| Formula | Space group | lab value | Functional | Atomic volume [Å³/atom] |
|---|---|---|---|---|
| Al2Cu | C2/c | Al2Cu (I4/mcm): volume 14.96 Å³/atom (diffraction) | EAM (force field) | 15.3 |